DFT results

Formula & Symmetry & Case & Method & Remark & Result & experiment \\
\hline
LiNbO3-type zinc metatitanate & R3c & conduction-band electrons & HSE06 + spin-orbit coupling & - & Seebeck coefficient at 900 K and a carrier concentration of 1e+18 cm⁻³ -890 uV/K; Seebeck coefficient at 900 K and a carrier concentration of 1e+19 cm⁻³ -692 uV/K; Seebeck coefficient at 900 K and a carrier concentration of 1e+20 cm⁻³ -493 uV/K; Seebeck coefficient at 900 K and a carrier concentration of 1e+21 cm⁻³ -295 uV/K & - \\
rhombohedral Bi$_{2}$Ge$_{3}$S$_{6}$ & R3m & - & HSE06 + spin-orbit coupling & - & conductivity-to-relaxation-time ratio (undoped, a direction, 300 K) 56 ×10¹⁸ per Ω m s; conductivity-to-relaxation-time ratio (undoped, a direction, 600 K) 54 ×10¹⁸ per Ω m s; conductivity-to-relaxation-time ratio (undoped, a direction, 900 K) 52 ×10¹⁸ per Ω m s & - \\
Ba5HfN4F2 & Amm2 & - & r2SCAN & - & static k value 15.2 & - \\
monoclinic NiGa$_{2}$S$_{4}$ (nickel gallium sulfide) & C2 & - & r2SCAN & without LO-TO splitting & highest optical phonon frequency at Γ 375 1/cm & NiGa2S4 (trigonal layered, P-3m1): highest zone-centre phonon = 450 cm⁻¹ (single crystal, Raman scattering) \\